First-principles data

With AM05, we obtain for δ′-NbN in P63/mmc a density of states within about 0.2 eV of the Fermi level of 0.316 states/eV per atom and a mean Fermi velocity of 4.124 10⁵ m/s.

When unstrained CuInSe2 (I-42d) is measured, the volume is 24.29 Å³/atom (diffraction). Calculations on chalcopyrite CuInSe2 in I-42d (-1% biaxial strain in the (001) plane) with PET-OMat-S (machine-learned potential) yield a volume of 25 Å³/atom.

With PBE, we obtain for tetragonal hafnium zirconium oxide HfZrO₄ in P4̄m2 (-2.25% biaxial strain in the (001) plane, other dimensions held) an energy relative to the unstrained cell of 22.44 meV/atom and a mean in-plane stress, positive in tension of -14.22 GPa.

Measurements on unstrained Li7Sn2 (Cmmm) find a volume of 17.84 Å³/atom (diffraction). Calculations on orthorhombic Li-Sn compound Li₇Sn₂ in Cmmm (+1% uniaxial strain along [010]) with r2SCAN+rVV10 yield a volume of 18 Å³/atom.

Calculations on trigonal SiGe in P3m1 (at 2 GPa) with GW (G0W0@PBE) yield a calculated smallest direct gap of 1.098 eV.

Calculations on tetragonal strontium nickel cobalt oxide Sr₂NiCoO₆ in P4/mmm (-3.6% biaxial strain in the (100) plane) with PBE yield a net magnetic moment of 0.4 μB/atom.

With MACE-MPA-0 (machine-learned potential), we obtain for YScN2 in P4/mmm a shear modulus (Hill average) of 142.6 GPa, a Young's modulus (Hill average) of 339.8 GPa, an elastic constant C11 of 374.9 GPa, an elastic constant C12 of 79.05 GPa, an elastic constant C13 of 94.10 GPa and an elastic constant C33 of 368.5 GPa.

With LDA, we obtain for WMoS3Se in P3m1 (+2.4% biaxial strain in the (0001) plane) a calculated band gap of 0.5 eV.